compound, space group, case, method, result, experiment
Ca2SnTe3, Immm, -, LDA, calculated band gap 1.15 eV, -
ScHfP2, P4/mmm, -, LDA, formation energy -1.53 eV per atom, -
SrPbO3, C2/m, -, MACE-MPA-0+D3(BJ) (machine-learned potential), formation energy -1.92 eV per atom, "SrPbO3 (Pnma): formation enthalpy = -949.4 kJ/mol, or -1.968 eV/atom (powder, 298.15 K, isoperibol solution calorimetry in 6M HCl)"
Na3Ag3Sb2, R-3m, -, MACE-MPA-0 (machine-learned potential), formation energy -0.28 eV per atom, -
NaInS2, P3m1, -, PBEsol, lowest optical phonon at the zone centre (negative if imaginary) 89.19 cm⁻¹; mean electronic relative permittivity 5.520; long-wavelength refractive index (mean over directions) 2.350, -
Ti3N, R-3c, -, PET-MAD-S 1.6 (machine-learned potential), shear modulus (Hill average) 77.95 GPa; Young's modulus (Hill average) 202.4 GPa; elastic constant C11 260.9 GPa; elastic constant C12 125.0 GPa; elastic constant C13 105.3 GPa; elastic constant C33 312.7 GPa, -
MoNi2, Fd-3m, -, r²SCAN, lattice constant a 6.592 Å; density 9.892 g/cm³; mean distance to the nearest neighbour 2.465 Å, -
kesterite CZTSe, -, P = 4.5 GPa, evGW0@r2SCAN, calculated band gap 0.43 eV, "Cu2ZnSnSe4 (kesterite, I-4) at ambient pressure: band gap = 1.0 eV (approximate value)"